DFT results

According to DFT (r2SCAN), monoclinic Pt₂Zr₃Si₄ (C2/m, No. 12) (+0.75% (010) biaxial strain) has a lattice constant a of 10.01 Å, a lattice constant b of 4.015 Å, a lattice constant c of 8.020 Å, a density of 8.492 g/cm³, a mean distance to the nearest neighbour of 2.510 Å and a shortest distance from Pt to its first shell of neighbours of 2.343 Å.

At the MACE-MPA-0 (machine-learned potential) level, monoclinic Cu₂Al₂IrCo (C2/m, No. 12) (remark: without LO-TO splitting) shows a highest zone-center phonon frequency of 345 cm⁻¹.

According to DFT (r2SCAN), rhombohedral AlIn₄N₄As (R3m, No. 160) (-2.4% axial strain in the [0001] direction) has a volume of 16.4 Å³ per atom.

According to hybrid DFT (HSE06), orthorhombic Sn₃Ag₃Y₃SrBa₂ (Imm2, No. 44) (-2% (100) biaxial strain) has a volume of 29.0 Å³ per atom.

According to PET-MAD-S 1.6 (machine-learned potential), cubic perovskite NbBaO₃ (Pm-3m, No. 221) (-0.5% (111) biaxial strain) has an energy relative to the unstrained cell of 0.661 meV/atom and a mean in-plane stress, positive in tension of -1.526 GPa.

At the hybrid DFT (HSE06) level, rhombohedral GaAgMgBa (R3m, No. 160) shows a density of states within about 0.2 eV of the Fermi level of 0.501 states/eV per atom and a mean Fermi velocity of 4.278 10⁵ m/s.

According to DFT (r2SCAN), cubic HfSiO₄ (F-43m, No. 216) (-1.2% axial strain in the [110] direction) (remark: without LO-TO splitting) has a highest zone-center phonon frequency of 1089 cm⁻¹. When unstrained HfSiO4 (I41/amd) is measured, the highest zone-centre phonon is 1018 cm⁻¹ (Raman spectroscopy).

According to DFT-PBEsol, monoclinic ReTa₂S₃Se₃ (Cm, No. 8) has a computed band gap of 0.00 eV.

At the HISS level, TiZr2Ru4Ge2Si2 (Immm) shows a density of states within about 0.4 eV of the Fermi level of 0.336 states/eV per atom.

According to DFT-PBEsol, YGaO3 (Imma) (remark: doubtful) has a hole mass (harmonic mean over directions) of 1.029 m_e.

According to rVV10+U, tetragonal UK₂O₄ (I4/mmm, No. 139) has a volume of 18.2 Å³ per atom. Experiment gives UK2O4 (I4/mmm) a volume of 17.62 Å³/atom (diffraction).

According to MACE-MPA-0 (machine-learned potential), monoclinic VTiMnO₄ (Cm, No. 8) (+1.6% (010) biaxial strain) has a volume of 11.6 Å³ per atom.